DFT results

SiO2 (Cc) was studied in PBEsol+D3(BJ) (remark: doubtful), where its directional harmonic mean hole mass ⟨1/m_h*⟩⁻¹ equals 2.829 m_e.

Fe₂Ni₃Ga₃Ge₂ (Cmcm) was studied in DFT (PBE), where its maximum site-projected spin moment equals 1.230 μ_B.

TiNiTl (P-62m) was studied in DFT (PBEsol), where its V/N equals 15.9 Å3/atom.

Ru₅Ga₃ (Cmmm) was studied in MACE-MPA-0 (machine-learned potential), where its B_0 equals 241 GPa.

Nb₃VC₃Si (P3m1) was studied in PET-OMAD-S (machine-learned potential), where its V/N equals 11.7 Å3/atom.

PtP₂ (P3̄m1) was studied in PBE+D3(BJ), where its softest optical mode frequency at q = 0 (negative if unstable) equals 192.2 cm-1.

PbBaZr₂O₆ (P4/mmm) (+1% uniaxial strain along [100]) was studied in DFT (PBE), where its theoretical E_g equals 3.32 eV.

Within PBEsol+D3(BJ), cubic perovskite KMgF₃ (Pm3̄m) (remark: without LO-TO splitting) is found to have a highest-frequency Γ mode without LO–TO splitting of 498 cm-1. Experiment gives it a highest zone-centre phonon of 456.7 cm⁻¹ (single crystal, infrared reflectivity at room temperature).

AuSbPI (P3m1) was studied in SCAN (remark: doubtful: it includes the strain energy of another functional's geometry), where its formation energy from the elements equals 0.12 eV/atom.

ordered Hf₀.₅Zr₀.₅N (P4/mmm) was studied in WC, where its formation energy from the elements equals -1.91 eV/atom.

Within PET-OMat-S (machine-learned potential), TaSiGe2 (P-4m2) (remark: doubtful: it relaxed to a cell whose proportions differ from the given one's by over 8%) is found to have a V/N of 23.3 Å3/atom.

ordered MgGe₀.₅Si₀.₅N₂ (P2₁) was studied in optB88-vdW, where its directional harmonic mean hole mass ⟨1/m_h*⟩⁻¹ equals 1.617 m_e.